Simulation summary

Compound  Space group  Functional  Remark  Result  lab value
EuGd2Te4  P2/m, monoclinic  HSE06  without scattering by spins  a-axis lattice thermal conductivity at 300 K (BTE, HSE06) 2.59 W/mK; b-axis lattice thermal conductivity at 300 K (HSE06, phonon BTE) 3.00 W/mK; BTE-predicted c-direction phonon thermal conductivity κ_ph at 300 K in HSE06 2.05 W/mK; average isotopically pure lattice thermal conductivity at 300 K (BTE, HSE06) 2.49 W/mK; κ_L along the highest-κ_L direction (BTE, HSE06, 300 K) 3.00 W/mK  -
dolomite-type B2O6SnSr  -  HSE06  -  a-axis lattice thermal conductivity at 300 K (BTE, HSE06) 8.95 W/mK; b-axis lattice thermal conductivity at 300 K (HSE06, phonon BTE) 8.95 W/mK; BTE-predicted c-direction phonon thermal conductivity κ_ph at 300 K in HSE06 5.39 W/mK; phonon mean free path at 50% cumulative lattice thermal conductivity at 300 K (BTE, HSE06) 43.0 nm; average isotopically pure lattice thermal conductivity at 300 K (BTE, HSE06) 7.86 W/mK; four-phonon scattering fraction for heat-carrying phonons at 300 K (BTE, HSE06) 6.5 %  -
beta-N4Si3  -  HSE06  -  a-axis lattice thermal conductivity at 300 K (BTE, HSE06) 137.90 W/mK; b-axis lattice thermal conductivity at 300 K (HSE06, phonon BTE) 137.90 W/mK; BTE-predicted c-direction phonon thermal conductivity κ_ph at 300 K in HSE06 325.12 W/mK; phonon mean free path at 50% cumulative lattice thermal conductivity at 300 K (BTE, HSE06) 240.2 nm; average isotopically pure lattice thermal conductivity at 300 K (BTE, HSE06) 210.89 W/mK; four-phonon scattering fraction for heat-carrying phonons at 300 K (BTE, HSE06) 1.9 %  thermal conductivity = 69 W/(m K) (in the basal plane, 300 K), thermal conductivity = 180 W/(m K) (along c, 300 K)
Pt2RbSe3  R-3m, rhombohedral  HSE06  -  a-axis lattice thermal conductivity at 300 K (BTE, HSE06) 2.99 W/mK; b-axis lattice thermal conductivity at 300 K (HSE06, phonon BTE) 2.99 W/mK; BTE-predicted c-direction phonon thermal conductivity κ_ph at 300 K in HSE06 0.35 W/mK; phonon mean free path at 50% cumulative lattice thermal conductivity at 300 K (BTE, HSE06) 14.0 nm; average isotopically pure lattice thermal conductivity at 300 K (BTE, HSE06) 2.21 W/mK; four-phonon scattering fraction for heat-carrying phonons at 300 K (BTE, HSE06) 13.9 %  -
Ba3Ca2N6Si2  C2/c, monoclinic  HSE06  -  a-axis lattice thermal conductivity at 300 K (BTE, HSE06) 2.74 W/mK; b-axis lattice thermal conductivity at 300 K (HSE06, phonon BTE) 2.45 W/mK; BTE-predicted c-direction phonon thermal conductivity κ_ph at 300 K in HSE06 2.38 W/mK; phonon mean free path at 50% cumulative lattice thermal conductivity at 300 K (BTE, HSE06) 24.8 nm; average isotopically pure lattice thermal conductivity at 300 K (BTE, HSE06) 2.52 W/mK; four-phonon scattering fraction for heat-carrying phonons at 300 K (BTE, HSE06) 6.8 %  -
Al4GeO7  Pmn21  HSE06  -  a-axis lattice thermal conductivity at 300 K (BTE, HSE06) 6.32 W/mK; b-axis lattice thermal conductivity at 300 K (HSE06, phonon BTE) 9.19 W/mK; BTE-predicted c-direction phonon thermal conductivity κ_ph at 300 K in HSE06 8.13 W/mK; phonon mean free path at 50% cumulative lattice thermal conductivity at 300 K (BTE, HSE06) 52.7 nm; average isotopically pure lattice thermal conductivity at 300 K (BTE, HSE06) 7.97 W/mK; four-phonon scattering fraction for heat-carrying phonons at 300 K (BTE, HSE06) 11.9 %  -
CaGeLi2O4  I-42m, tetragonal  HSE06  -  a-axis lattice thermal conductivity at 300 K (BTE, HSE06) 7.19 W/mK; b-axis lattice thermal conductivity at 300 K (HSE06, phonon BTE) 7.19 W/mK; BTE-predicted c-direction phonon thermal conductivity κ_ph at 300 K in HSE06 4.70 W/mK; phonon mean free path at 50% cumulative lattice thermal conductivity at 300 K (BTE, HSE06) 19.8 nm; average isotopically pure lattice thermal conductivity at 300 K (BTE, HSE06) 6.46 W/mK; four-phonon scattering fraction for heat-carrying phonons at 300 K (BTE, HSE06) 14.9 %  -
rhombohedral FeF3  R-3c  HSE06  without scattering by spins  a-axis lattice thermal conductivity at 300 K (BTE, HSE06) 4.78 W/mK; b-axis lattice thermal conductivity at 300 K (HSE06, phonon BTE) 4.78 W/mK; BTE-predicted c-direction phonon thermal conductivity κ_ph at 300 K in HSE06 5.28 W/mK; average isotopically pure lattice thermal conductivity at 300 K (BTE, HSE06) 4.95 W/mK; κ_L along the highest-κ_L direction (BTE, HSE06, 300 K) 5.28 W/mK  -